Benchmark for C3H9N9O2 (P21)

### Volume
| source | value | notes |
|---|---|---|
| r2SCAN+rVV10 | 8.57 Å³/atom | calculated |
| experiment | 8.99 Å³/atom | 200 K, diffraction |